Relaxed structures from a DFT study of Se on O's site in PbTiO3 (P4mm)

They can include metastable forms and reference structures, such as a clean host or a free molecule. Learned potentials proposed many of the starting structures, and made any amorphous part.

A periodic cell (O68Pb23SeTi23, charge +5, atomic moments summing to 0.8 μB), relaxed in r2SCAN with forces of up to 0.16 eV/Å left:
115
Lattice="-11.5269 3.8423 0 0 -11.5269 4.4826 -3.8423 7.6846 8.9651" pbc="T T T"
O -9.593 3.756 1.64
O -3.845 -1.939 1.731
O -1.905 -0.011 1.681
O -11.535 1.882 1.712
O -7.665 1.879 1.711
O -3.832 1.919 1.723
O -1.93 -3.876 1.77
O -7.695 -1.94 1.806
O -9.619 -0.066 1.783
O -5.752 -0.012 1.77
Ti -1.939 -1.924 2.138
Ti -9.603 1.861 2.147
Ti -1.89 1.918 2.102
Ti -9.603 -1.943 2.248
Ti -5.741 -1.931 2.185
Ti -5.738 1.918 2.168
O -5.784 -5.81 3.896
O -1.949 -5.801 3.945
O -1.892 -1.871 3.914
O -9.6 1.946 3.904
O -1.915 1.908 3.876
O -5.782 1.981 3.941
O -1.883 -9.557 4.023
O -9.568 -5.834 3.962
O -5.736 -1.958 3.954
O -9.606 -1.901 4.074
Pb -7.446 -3.789 4.444
Pb -7.489 -7.921 4.458
Pb -11.725 -3.755 4.48
Pb -11.671 0.187 4.491
Pb -7.545 0.176 4.484
Pb -3.846 -7.669 4.6
Pb -3.829 -3.833 4.607
Pb -3.804 0.011 4.615
Pb -7.659 3.835 4.622
Pb -3.955 3.826 4.632
Pb -11.613 3.857 4.61
Ti -9.588 -6.009 5.798
O -5.777 -7.705 6.147
O -9.603 -3.871 6.094
O -11.531 -1.886 6.077
O -7.684 -1.919 6.061
Ti -9.594 -1.681 6.059
O -1.883 -7.677 6.179
O -11.436 -5.775 6.205
O -7.747 -5.777 6.211
O -3.85 -5.775 6.164
O -5.775 -3.858 6.156
O -1.927 -3.813 6.181
O -3.841 -1.895 6.211
O -5.806 0.015 6.179
O -9.592 0.095 6.178
O -11.537 1.962 6.173
O -7.696 1.983 6.159
O -13.437 3.839 6.215
O -5.771 3.832 6.218
O -9.622 3.945 6.163
O -11.567 5.82 6.227
O -7.657 5.798 6.236
O -3.863 1.882 6.257
O -13.571 7.664 6.356
Ti -5.788 -5.782 6.6
Ti -1.927 -5.745 6.587
Ti -5.767 -1.906 6.591
Ti -9.618 2.045 6.632
Ti -1.937 -1.923 6.702
Ti -5.764 1.892 6.694
Ti -5.761 5.696 6.743
Ti -9.624 5.83 6.683
Ti -13.485 5.71 6.762
Se -9.618 -3.942 7.845
O -9.597 -2.216 8.072
O -5.737 -5.794 8.368
O -13.475 -1.9 8.364
O -5.785 -1.919 8.364
O -9.616 1.973 8.383
O -9.633 5.852 8.436
O -13.445 1.888 8.471
O -5.797 1.866 8.456
O -13.467 5.686 8.513
O -5.744 5.69 8.508
O -13.464 9.588 8.506
Pb -4.017 7.481 8.986
Pb -3.737 -3.909 9.102
Pb -11.53 -0.028 9.084
Pb -7.636 -0.021 9.088
Pb -3.857 -0.023 9.121
Pb -11.51 3.837 9.123
Pb -7.707 3.806 9.117
Pb -3.838 3.763 9.143
Pb -11.529 7.611 9.135
Pb -7.728 7.685 9.115
Pb -12.024 -3.832 9.208
Pb -7.197 -3.818 9.227
O -9.602 -3.869 10.437
O -9.616 -0.101 10.634
O -11.531 1.862 10.645
O -3.853 -5.768 10.738
O -11.571 -1.976 10.713
O -7.638 -1.982 10.713
O -3.812 -1.907 10.731
O -13.446 -0.015 10.688
O -5.772 -0.027 10.706
O -7.698 1.868 10.663
O -9.618 3.812 10.713
O -3.832 1.862 10.768
O -13.412 3.816 10.775
O -5.648 -3.855 10.864
Ti -9.594 -2.012 11.082
Ti -13.439 1.911 11.082
Ti -9.601 1.87 11.099
Ti -5.781 1.918 11.139
Ti -13.483 -1.918 11.24
Ti -5.724 -1.896 11.229
O -9.628 -2.026 12.848

A periodic cell (O35Pb12SeTi12, charge +2), relaxed in r2SCAN with forces of up to 0.29 eV/Å left:
60
Lattice="7.6846 -3.8423 4.4826 3.8423 7.6846 -4.4826 -3.8423 7.6846 4.4826" pbc="T T T"
O 3.842 5.76 -2.877
Ti 5.764 5.802 -2.478
O 5.758 5.851 -0.703
O 2.015 5.846 -0.613
O 2.003 9.558 -0.62
O 2.155 1.982 -0.539
Pb 3.918 4.053 -0.059
Pb 7.583 3.796 0.14
Pb 0.036 7.706 0.115
Pb 3.805 7.652 0.098
Pb 0.026 11.5 0.083
Pb 3.8 11.557 0.081
Pb 7.7 7.477 0.158
Ti 1.75 1.895 1.335
O 1.922 -0.014 1.377
O 1.919 3.876 1.408
O -0.059 1.899 1.459
O 9.602 3.827 1.627
O 0.009 5.765 1.643
O 5.656 0.054 1.745
O 5.647 3.811 1.743
O 3.861 5.78 1.664
O 1.923 7.683 1.693
O 0.024 9.63 1.662
O 3.888 9.595 1.69
O 1.938 11.528 1.666
O 7.628 1.918 1.808
O 7.64 5.68 1.795
O 5.792 7.664 1.806
Ti 9.601 1.94 2.104
Ti 1.925 5.71 2.062
Ti 9.581 5.732 2.111
Ti 1.957 9.607 2.141
O 3.597 1.917 2.31
Ti 5.704 1.945 2.279
Ti 5.728 5.775 2.258
Ti 5.759 9.576 2.255
Se 2.27 1.957 3.66
O 1.913 5.68 3.84
O 5.642 -1.941 3.949
O -1.797 5.677 3.915
O 1.899 9.614 3.9
O 5.783 1.953 4.032
O 5.723 5.78 4.024
O 5.67 9.593 4.026
Pb 0.111 7.486 4.401
Pb 7.51 11.366 4.402
Pb 7.55 0.173 4.458
Pb 3.921 4.027 4.721
Pb 3.788 7.728 4.671
O 0.017 5.752 6.097
O 5.783 -0.027 6.187
O 5.777 7.698 6.202
O 1.952 3.841 6.295
O 5.801 3.88 6.296
O 3.846 5.837 6.328
O 3.853 1.928 6.403
Ti 5.744 1.9 6.631
Ti 5.828 5.797 6.618
Ti 1.89 5.749 6.68

A periodic cell (O35Pb12SeTi12, charge +6), relaxed in r2SCAN with forces of up to 0.27 eV/Å left:
60
Lattice="7.6846 -3.8423 4.4826 3.8423 7.6846 -4.4826 -3.8423 7.6846 4.4826" pbc="T T T"
O 3.845 5.747 -2.749
Ti 1.961 5.78 -2.282
Ti 5.741 5.842 -2.348
O 5.807 5.797 -0.567
O 1.903 1.96 -0.455
O 1.954 5.815 -0.514
O 1.935 9.548 -0.498
Pb 7.769 3.894 0.004
Pb 3.868 4.085 -0.045
Pb -0.005 7.718 0.161
Pb 3.726 7.681 0.178
Pb 0.051 11.497 0.151
Pb 3.756 11.498 0.169
Pb 7.569 7.291 0.372
Ti 1.678 1.944 1.369
O 5.673 0.018 1.611
Ti 5.916 1.928 1.595
O -0.115 1.977 1.621
O 5.702 3.835 1.636
O 1.872 0.076 1.734
O 1.869 3.806 1.696
O 9.594 3.831 1.708
O -0.119 5.767 1.708
O 3.79 5.753 1.719
O 3.761 1.933 1.775
O 7.704 1.899 1.75
O 7.619 5.657 1.817
O 5.759 7.63 1.818
O 1.883 7.69 1.757
O -0.018 9.569 1.831
O 3.849 9.578 1.822
O 1.912 11.486 1.765
Ti 1.856 5.705 2.127
Ti 5.638 5.673 2.248
Ti 9.571 5.713 2.23
Ti 1.933 9.603 2.249
Ti 5.748 9.579 2.238
Ti -1.874 9.654 2.186
Se 3.744 1.907 3.507
O 5.452 1.922 3.67
O 5.535 -1.8 3.94
O -2.025 5.736 3.939
O 1.88 5.717 3.904
O 5.615 5.68 4.034
O 5.819 9.588 3.995
O 1.91 9.61 4.09
Pb 0.037 7.464 4.391
Pb 7.402 0.134 4.499
Pb 3.978 7.643 4.508
Pb 7.533 11.36 4.496
Pb 3.765 4.224 4.867
O 3.755 1.931 6.011
O -0.064 5.761 6.094
O 5.622 -0.017 6.204
O 5.76 7.674 6.24
O 1.892 3.87 6.276
O 5.638 3.888 6.264
O 3.782 5.868 6.295
Ti 5.669 1.922 6.662
Ti 1.791 5.846 6.65

A periodic cell (O68Pb23SeTi23, charge +6), relaxed in r2SCAN with forces of up to 0.23 eV/Å left:
115
Lattice="-11.5269 3.8423 0 0 -11.5269 4.4826 -3.8423 7.6846 8.9651" pbc="T T T"
O -1.95 -0.002 1.638
O -11.536 1.956 1.649
O -7.718 1.959 1.594
O -3.849 -1.92 1.714
O -9.611 0.03 1.685
O -5.784 0.017 1.678
O -3.871 1.943 1.656
O -9.607 3.923 1.673
Ti -9.603 -1.879 2.129
Ti -5.756 -1.884 2.136
Ti -1.918 -1.892 2.144
Ti -1.978 1.924 2.105
Ti -9.614 1.975 2.09
Ti -5.799 1.951 2.055
O -5.872 1.99 3.837
O -9.644 -5.762 3.926
O -1.863 -5.73 3.897
O -9.582 -1.902 3.9
O -5.794 -1.893 3.911
O -1.898 -1.868 3.915
O -1.95 1.924 3.867
O -9.53 1.964 3.865
O -5.758 -5.731 4.043
Pb -7.674 -7.904 4.383
Pb -11.677 -3.629 4.438
Pb -7.619 -3.603 4.406
Pb -3.729 -7.825 4.451
Pb -3.661 -3.666 4.493
Pb -7.687 -0.056 4.579
Pb -11.479 0.04 4.604
Pb -3.825 0.029 4.596
Pb -11.58 3.798 4.606
Pb -3.836 3.782 4.551
Pb -7.678 3.361 4.746
Ti -9.838 -5.756 5.768
O -7.702 5.746 5.91
O -5.77 -7.669 6.012
Ti -5.55 -5.748 6.016
O -1.929 -7.667 6.124
O -11.6 -5.765 6.087
O -5.757 -3.829 6.053
O -7.685 -1.931 6.134
O -5.829 3.786 6.14
O -13.448 7.673 6.111
O -7.715 -5.771 6.195
O -3.776 -5.741 6.166
O -9.591 -3.91 6.185
O -1.883 -3.821 6.202
O -11.497 -1.939 6.161
O -3.819 -1.916 6.198
O -9.629 -0.013 6.225
O -5.74 -0.009 6.205
O -3.829 1.934 6.194
O -11.525 1.96 6.205
O -9.539 3.812 6.161
O -13.426 3.851 6.171
O -11.46 5.765 6.162
O -7.684 1.82 6.264
Ti -5.832 5.745 6.539
Ti -1.846 -5.755 6.636
Ti -9.587 -1.96 6.619
Ti -5.749 -1.929 6.601
Ti -9.576 5.75 6.637
Ti -13.411 5.76 6.626
Ti -1.918 -1.913 6.697
Ti -9.665 1.878 6.714
Ti -5.691 1.87 6.707
Se -7.739 -5.792 7.934
O -6.025 -5.777 8.089
O -5.845 5.777 8.3
O -13.487 9.62 8.317
O -13.393 -1.96 8.395
O -5.831 -1.965 8.376
O -9.54 -1.949 8.394
O -9.532 5.745 8.392
O -13.436 5.771 8.382
O -13.437 1.917 8.463
O -9.647 1.904 8.466
O -5.734 1.903 8.463
Pb -4.058 7.505 8.9
Pb -3.842 -3.818 9.034
Pb -11.559 7.641 9.047
Pb -7.737 7.662 9.05
Pb -11.581 -3.812 9.059
Pb -11.518 0.011 9.079
Pb -3.826 0.039 9.064
Pb -7.692 0.127 9.093
Pb -3.826 3.834 9.063
Pb -11.511 3.859 9.088
Pb -7.694 3.868 9.096
Pb -7.676 -3.394 9.183
O -3.919 -5.774 10.586
O -9.54 -3.835 10.63
O -5.817 -3.815 10.61
O -3.827 -1.944 10.636
O -13.471 0.004 10.622
O -11.546 -1.941 10.65
O -7.691 -1.821 10.698
O -9.645 0.025 10.741
O -5.735 0.022 10.689
O -11.537 1.924 10.732
O -7.711 1.923 10.725
O -3.829 1.938 10.661
O -13.463 3.835 10.671
O -9.624 3.833 10.723
O -5.771 3.87 10.67
O -11.527 5.759 10.663
Ti -13.506 -1.928 11.037
Ti -13.433 1.936 11.028
Ti -9.672 -1.905 11.115
Ti -5.694 -1.873 11.109
Ti -5.746 1.969 11.091
Ti -9.599 1.945 11.173
O -9.672 -1.922 12.877
O -5.755 -1.894 12.864

A periodic cell (O35Pb12SeTi12, charge +6), relaxed in HSE06 with forces of up to 0.22 eV/Å left:
60
Lattice="7.6846 -3.8423 4.4826 3.8423 7.6846 -4.4826 -3.8423 7.6846 4.4826" pbc="T T T"
O 3.785 5.746 -2.688
Ti 5.706 5.765 -2.273
Ti 1.887 5.775 -2.181
O 5.744 5.776 -0.553
O 1.954 9.762 -0.592
O 1.927 1.87 -0.431
O 1.918 5.784 -0.383
Pb 4.07 3.878 0.04
Pb 3.964 7.742 0.086
Pb 7.7 3.817 0.191
Pb 7.699 7.62 0.154
Pb 3.385 11.482 0.322
Ti 1.92 1.688 1.377
O 1.946 -0.094 1.645
O 0.022 5.72 1.593
O 3.845 5.799 1.553
Ti 1.903 5.938 1.593
O 5.769 -0.118 1.693
O 0.067 1.87 1.75
O 3.783 1.858 1.691
O 5.738 3.825 1.714
O 7.682 5.779 1.71
O 1.919 7.713 1.705
O 5.751 7.756 1.676
O 3.805 9.671 1.687
O 7.699 1.864 1.795
O 1.895 3.775 1.806
O 9.586 3.809 1.809
O -0.024 9.59 1.764
O 1.814 11.505 1.783
Ti 5.71 1.892 2.117
Ti 5.769 5.771 2.119
Ti 9.658 5.759 2.156
Ti -1.887 9.649 2.241
Ti 5.774 9.62 2.181
Ti 1.883 9.578 2.254
Se 1.841 3.784 3.525
O 1.948 5.478 3.645
O 5.779 -2.049 3.88
O 5.753 1.892 3.853
O -1.818 5.528 3.9
O 5.772 5.724 3.864
O 5.766 9.646 3.908
O 1.917 9.552 3.968
Pb 7.451 0.049 4.403
Pb 7.62 4.003 4.497
Pb 0.158 7.451 4.55
Pb 7.556 7.681 4.627
Pb 7.48 11.339 4.557
Pb 3.881 7.69 4.688
Pb 4.25 3.82 4.802
O 1.958 3.802 5.98
O 5.787 -0.038 6.079
O 3.893 1.93 6.228
O -0.029 5.626 6.154
O 3.93 5.68 6.236
O 5.876 3.819 6.254
O 5.753 7.659 6.335
Ti 5.815 1.819 6.644
Ti 1.937 5.659 6.641

A periodic cell (O35Pb12SeTi12, charge +5, net moment 1 μB), relaxed in HSE06 with forces of up to 0.15 eV/Å left:
60
Lattice="7.6846 -3.8423 4.4826 3.8423 7.6846 -4.4826 -3.8423 7.6846 4.4826" pbc="T T T"
O 3.785 5.759 -2.676
Ti 5.73 5.739 -2.242
Ti 1.894 5.77 -2.209
O 1.868 9.626 -0.608
O 5.743 5.803 -0.52
O 1.938 1.848 -0.449
O 1.904 5.826 -0.412
Pb 4.062 3.886 0.035
Pb 3.97 7.761 0.079
Pb 7.692 3.814 0.197
Pb 7.719 7.636 0.159
Pb -0.109 11.521 0.172
Pb 3.425 11.482 0.309
Ti 1.913 1.649 1.362
O 3.846 5.84 1.532
O 1.943 -0.121 1.633
O 1.961 3.788 1.602
O 0.014 5.704 1.605
Ti 1.877 5.973 1.565
O 5.774 7.767 1.65
O 5.775 -0.127 1.681
O 3.775 1.833 1.706
O 5.715 3.828 1.726
O 7.676 5.766 1.685
O 1.879 7.738 1.689
O -0.03 9.607 1.732
O 0.091 1.873 1.791
O 7.689 1.872 1.768
O 9.579 3.801 1.757
O 3.801 9.615 1.784
O 1.805 11.505 1.888
Ti 5.71 1.878 2.103
Ti 5.761 5.796 2.091
Ti 9.647 5.743 2.15
Ti -1.886 9.624 2.239
Ti 5.759 9.623 2.211
Ti 1.894 9.6 2.285
Se 1.929 3.748 3.331
O 1.955 5.449 3.559
O 5.753 1.84 3.833
O 5.794 5.792 3.836
O 5.789 -2.024 3.918
O -1.894 5.633 3.923
O 5.785 9.615 3.943
O 1.877 9.525 4.004
Pb 7.444 0.072 4.431
Pb 7.623 4.058 4.462
Pb 7.503 11.303 4.547
Pb 0.162 7.427 4.554
Pb 3.88 7.673 4.694
Pb 4.245 3.825 4.818
O 5.788 -0.042 6.129
O 1.964 3.785 6.061
O 3.892 1.925 6.236
O -0.013 5.662 6.241
O 3.925 5.696 6.249
O 5.893 3.832 6.316
O 5.749 7.67 6.323
Ti 5.798 1.855 6.681
Ti 1.928 5.654 6.679

A periodic cell (O35Pb12SeTi12, charge +3, net moment 1 μB), relaxed in HSE06 with forces of up to 0.20 eV/Å left:
60
Lattice="7.6846 -3.8423 4.4826 3.8423 7.6846 -4.4826 -3.8423 7.6846 4.4826" pbc="T T T"
O 3.843 5.75 -2.873
Ti 5.758 5.799 -2.461
O 5.77 5.808 -0.73
O 2.028 5.83 -0.619
O 1.996 9.556 -0.635
O 2.091 1.981 -0.545
Pb 3.924 4.053 -0.017
Pb 7.597 3.801 0.147
Pb 0.025 11.497 0.109
Pb 3.809 11.526 0.139
Pb 0.022 7.71 0.15
Pb 3.795 7.672 0.157
Pb 7.727 7.448 0.266
Ti 1.686 1.895 1.292
O 1.9 0.013 1.43
O -0.077 1.907 1.483
O 1.893 3.843 1.478
O 9.601 3.823 1.644
O -0.011 5.771 1.646
O 1.947 11.523 1.64
O 5.673 0.053 1.724
O 5.669 3.811 1.73
O 3.849 5.778 1.65
O 1.928 7.681 1.673
O 0.009 9.624 1.684
O 3.887 9.593 1.711
O 7.657 1.914 1.806
O 7.636 5.692 1.782
O 5.79 7.67 1.788
Ti 9.62 1.936 2.137
Ti 1.907 5.709 2.078
Ti 9.579 5.709 2.137
Ti 1.951 9.605 2.15
O 3.64 1.926 2.17
Ti 5.787 1.944 2.248
Ti 5.704 5.764 2.247
Ti 5.758 9.579 2.273
Se 2.53 1.945 3.556
O 1.911 5.716 3.811
O 5.603 -1.909 3.909
O -1.816 5.692 3.89
O 1.908 9.618 3.869
O 5.767 1.942 3.97
O 5.682 5.761 3.977
O 5.685 9.594 4.006
Pb 0.115 7.488 4.432
Pb 7.494 11.335 4.433
Pb 7.521 0.202 4.486
Pb 3.799 7.721 4.674
Pb 3.94 4.064 4.816
O 0.01 5.753 6.072
O 5.745 -0.029 6.17
O 5.775 7.688 6.213
O 1.945 3.841 6.27
O 5.772 3.894 6.269
O 3.84 5.832 6.311
O 3.841 1.937 6.379
Ti 5.832 5.824 6.637
Ti 5.732 1.908 6.65
Ti 1.867 5.765 6.676

A periodic cell (O35Pb12SeTi12, charge +1, net moment 1 μB), relaxed in HSE06 with forces of up to 0.11 eV/Å left:
60
Lattice="7.6846 -3.8423 4.4826 3.8423 7.6846 -4.4826 -3.8423 7.6846 4.4826" pbc="T T T"
O 3.841 5.769 -2.837
Ti 5.755 5.82 -2.422
O 1.914 5.805 -0.659
O 5.785 5.886 -0.698
O 2.046 9.601 -0.675
O 1.949 1.957 -0.554
Pb 3.952 3.979 0.035
Pb 7.656 3.862 0.131
Pb 0.008 11.491 0.145
Pb 3.751 7.629 0.163
Pb 7.695 7.624 0.233
Pb 0.004 7.689 0.174
Pb 3.79 11.538 0.236
Ti 1.921 1.929 1.436
O 1.93 0.003 1.465
O -0.011 1.933 1.463
O 3.842 1.935 1.476
O 1.911 3.852 1.48
O 5.743 -0.012 1.641
O 9.606 3.848 1.636
O -0.02 5.739 1.645
O 7.664 1.909 1.682
O 5.761 3.868 1.667
O 3.844 5.725 1.741
O 7.683 5.773 1.713
O 0.003 9.613 1.713
O 1.931 11.525 1.705
O 1.875 7.661 1.76
O 5.757 7.66 1.845
O 3.822 9.578 1.819
Ti 5.712 1.933 2.067
Ti 9.582 1.926 2.101
Ti 1.912 5.702 2.121
Ti 9.649 5.754 2.087
Ti 5.76 5.774 2.232
Ti 1.937 9.591 2.208
Ti 5.75 9.588 2.258
O 5.649 1.921 3.794
O 1.884 5.617 3.843
O 5.65 -1.825 3.905
Se 1.924 1.927 3.899
O -1.833 5.653 3.921
O 1.936 9.621 3.927
O 5.781 5.726 3.961
O 5.737 9.579 3.997
Pb 7.563 0.133 4.479
Pb 0.13 7.574 4.489
Pb 7.568 11.426 4.503
Pb 3.851 7.685 4.64
Pb 3.915 3.896 4.675
O 5.752 0.01 6.125
O 0.009 5.761 6.116
O 5.77 7.671 6.185
O 3.856 1.925 6.342
O 5.801 3.848 6.269
O 3.854 5.784 6.27
O 1.909 3.851 6.352
Ti 5.777 5.774 6.65
Ti 5.757 1.905 6.685
Ti 1.91 5.759 6.668

A periodic cell (O35Pb12SeTi12, charge +2, net moment 2 μB), relaxed in HSE06 with forces of up to 0.13 eV/Å left:
60
Lattice="7.6846 -3.8423 4.4826 3.8423 7.6846 -4.4826 -3.8423 7.6846 4.4826" pbc="T T T"
O 3.844 5.762 -2.871
Ti 5.746 5.841 -2.425
O 2.017 5.886 -0.661
O 5.743 5.899 -0.7
O 2.065 9.565 -0.663
O 1.943 1.943 -0.576
Pb 3.974 4.001 -0.001
Pb 7.654 3.856 0.145
Pb 0.005 7.686 0.137
Pb 0.018 11.508 0.139
Pb 3.754 7.626 0.237
Pb 7.697 7.599 0.272
Pb 3.783 11.553 0.251
Ti 1.945 1.94 1.374
O 1.927 0.01 1.468
O 0.002 1.94 1.476
O 3.834 1.927 1.492
O 1.93 3.851 1.483
O 5.751 -0.012 1.648
O 9.612 3.854 1.619
O -0.012 5.753 1.643
O 7.668 1.924 1.716
O 5.742 3.871 1.669
O 3.849 5.767 1.673
O 7.678 5.769 1.742
O 1.915 7.664 1.708
O -0.006 9.586 1.701
O 1.921 11.524 1.698
O 3.829 9.587 1.831
O 5.755 7.659 1.883
Ti 5.708 1.936 2.085
Ti 9.597 1.946 2.095
Ti 1.901 5.691 2.106
Ti 9.671 5.742 2.101
Ti 5.754 5.755 2.249
Ti 1.936 9.602 2.199
Ti 5.744 9.581 2.294
O 5.64 1.916 3.808
O 1.899 5.622 3.827
O 5.663 -1.807 3.906
Se 1.907 1.896 3.887
O -1.825 5.656 3.915
O 1.927 9.61 3.916
O 5.707 5.667 3.98
O 5.729 9.586 4.03
Pb 7.536 0.123 4.48
Pb 0.142 7.569 4.485
Pb 7.574 11.44 4.493
Pb 3.843 7.695 4.637
Pb 3.891 3.884 4.762
O 5.758 0.006 6.132
O 0.006 5.758 6.122
O 5.758 3.835 6.22
O 3.845 5.748 6.22
O 5.765 7.668 6.205
O 3.844 1.911 6.351
O 1.907 3.844 6.352
Ti 5.791 5.786 6.617
Ti 5.762 1.899 6.679
Ti 1.898 5.77 6.669

A periodic cell (O35Pb12SeTi12, charge +6), relaxed in DD-RSH-CAM with forces of up to 0.17 eV/Å left:
60
Lattice="7.6846 -3.8423 4.4826 3.8423 7.6846 -4.4826 -3.8423 7.6846 4.4826" pbc="T T T"
O 3.782 5.743 -2.684
Ti 5.704 5.766 -2.283
Ti 1.888 5.775 -2.173
O 5.742 5.776 -0.574
O 1.994 9.801 -0.609
O 1.933 1.864 -0.433
O 1.918 5.788 -0.38
Pb 4.088 3.882 0.04
Pb 11.304 3.652 0.095
Pb 3.979 7.742 0.1
Pb 7.702 3.822 0.218
Pb 7.7 7.621 0.183
Pb -0.132 11.522 0.162
Pb 3.392 11.486 0.341
Ti 1.921 1.677 1.365
O 3.846 5.799 1.544
O 1.954 -0.105 1.624
O 0.019 5.731 1.579
Ti 1.907 5.947 1.574
O 5.764 -0.118 1.694
O 0.066 1.856 1.728
O 3.784 1.857 1.67
O 5.736 3.823 1.71
O 7.685 5.784 1.716
O 1.925 7.72 1.682
O 5.747 7.754 1.689
O 3.809 9.683 1.678
O 7.703 1.863 1.8
O 1.864 3.764 1.78
O 9.589 3.806 1.816
O -0.028 9.595 1.762
O 1.824 11.505 1.771
Ti 5.705 1.891 2.12
Ti 5.768 5.773 2.127
Ti -1.857 5.664 2.166
Ti 9.665 5.765 2.153
Ti 1.88 9.574 2.241
Ti 5.78 9.622 2.193
Ti -1.892 9.641 2.252
Se 1.808 3.784 3.482
O 1.95 5.461 3.597
O 5.746 1.882 3.84
O 5.772 -2.04 3.881
O -1.778 5.493 3.89
O 5.772 5.727 3.853
O 1.917 9.552 3.944
O 5.76 9.646 3.907
Pb 7.432 0.062 4.398
Pb 7.592 4.012 4.513
Pb 0.168 7.444 4.562
Pb 3.884 7.691 4.717
Pb 4.214 3.82 4.83
O 1.964 3.801 6.024
O 5.798 -0.035 6.076
O -0.023 5.615 6.147
O 3.899 1.923 6.25
O 5.866 3.822 6.265
O 3.928 5.688 6.259
O 5.752 7.66 6.349
Ti 1.936 5.658 6.653

A periodic cell (O35Pb12SeTi12, charge +5, net moment 1 μB), relaxed in DD-RSH-CAM with forces of up to 0.13 eV/Å left:
60
Lattice="7.6846 -3.8423 4.4826 3.8423 7.6846 -4.4826 -3.8423 7.6846 4.4826" pbc="T T T"
O 3.784 5.75 -2.681
Ti 5.731 5.743 -2.257
O 1.888 9.634 -0.635
O 1.95 1.832 -0.454
O 5.734 5.805 -0.546
O 1.903 5.834 -0.417
Pb 4.072 3.895 0.032
Pb 3.981 7.766 0.098
Pb 7.693 3.819 0.221
Pb 7.715 7.639 0.196
Pb -0.103 11.52 0.185
Pb 3.454 11.48 0.334
Ti 1.908 1.641 1.337
O 3.843 5.846 1.511
Ti 1.879 5.983 1.536
O 1.946 -0.127 1.601
O 1.955 3.784 1.553
O 0.014 5.72 1.584
O 5.779 -0.122 1.702
O 3.765 1.825 1.68
O 5.712 3.828 1.708
O 7.673 5.763 1.691
O 1.885 7.741 1.661
O 5.769 7.757 1.677
O -0.033 9.607 1.738
O 0.098 1.857 1.755
O 7.684 1.873 1.778
O 9.581 3.795 1.757
O 3.811 9.615 1.797
O 1.819 11.501 1.875
Ti 5.689 1.884 2.106
Ti 9.654 5.747 2.136
Ti 5.752 5.794 2.101
Ti -1.867 5.692 2.201
Ti -1.887 9.625 2.249
Ti 5.758 9.617 2.239
Ti 9.573 1.927 2.277
Ti 1.898 9.591 2.275
Se 1.945 3.754 3.262
O 1.957 5.435 3.496
O 5.733 1.844 3.822
O 5.781 5.773 3.83
O 5.776 -1.998 3.941
O -1.851 5.618 3.912
O 1.875 9.523 3.982
O 5.783 9.601 3.961
Pb 7.428 0.09 4.423
Pb 7.603 4.084 4.458
Pb 0.182 7.422 4.576
Pb 7.477 11.295 4.564
Pb 3.888 7.673 4.721
Pb 4.194 3.821 4.88
O 5.795 -0.038 6.124
O 1.972 3.789 6.132
O -0.005 5.662 6.248
O 3.895 1.919 6.264
O 5.876 3.838 6.319
O 3.921 5.702 6.279
O 5.75 7.671 6.331
Ti 1.921 5.661 6.713

A periodic cell (O35Pb12SeTi12, charge +3, net moment 1 μB), relaxed in DD-RSH-CAM with forces of up to 0.12 eV/Å left:
60
Lattice="7.6846 -3.8423 4.4826 3.8423 7.6846 -4.4826 -3.8423 7.6846 4.4826" pbc="T T T"
O 3.837 5.744 -2.873
Ti 5.751 5.796 -2.461
O 5.754 5.799 -0.745
O 2.032 5.826 -0.63
O 1.989 9.556 -0.648
O 2.06 1.976 -0.543
Pb 3.912 4.053 0.009
Pb 0.021 11.488 0.129
Pb 7.604 3.801 0.154
Pb 0.018 7.718 0.168
Pb 3.787 7.673 0.173
Pb 3.808 11.53 0.162
Pb 7.732 7.452 0.281
Ti 1.67 1.893 1.291
O 1.888 0.005 1.44
O -0.093 1.906 1.493
O 1.882 3.851 1.483
O -0.02 5.777 1.644
O 1.946 11.519 1.636
O 5.687 0.048 1.726
O 5.688 3.815 1.727
O 9.6 3.82 1.652
O 3.849 5.77 1.652
O 1.929 7.685 1.665
O 0.003 9.623 1.708
O 3.89 9.594 1.716
O 7.663 1.911 1.796
O 7.638 5.702 1.771
O 5.788 7.673 1.782
O 3.663 1.931 2.124
Ti 9.62 1.933 2.137
Ti 1.898 5.714 2.07
Ti 9.576 5.708 2.134
Ti 5.803 1.944 2.236
Ti 5.71 5.765 2.237
Ti 1.956 9.605 2.155
Ti 5.762 9.58 2.271
Se 2.588 1.952 3.52
O 1.891 5.726 3.789
O 5.599 -1.904 3.9
O 5.784 1.94 3.946
O -1.818 5.696 3.885
O 1.933 9.615 3.86
O 5.683 5.758 3.952
O 5.698 9.593 3.992
Pb 7.489 11.329 4.447
Pb 7.517 0.204 4.498
Pb 0.111 7.485 4.46
Pb 3.806 7.717 4.686
Pb 3.943 4.065 4.83
O 0.011 5.759 6.08
O 5.744 -0.021 6.173
O 5.775 7.68 6.22
O 1.942 3.843 6.27
O 5.769 3.897 6.268
O 3.841 5.826 6.302
O 3.841 1.939 6.376
Ti 5.824 5.822 6.65
Ti 5.728 1.91 6.657
Ti 1.869 5.765 6.679
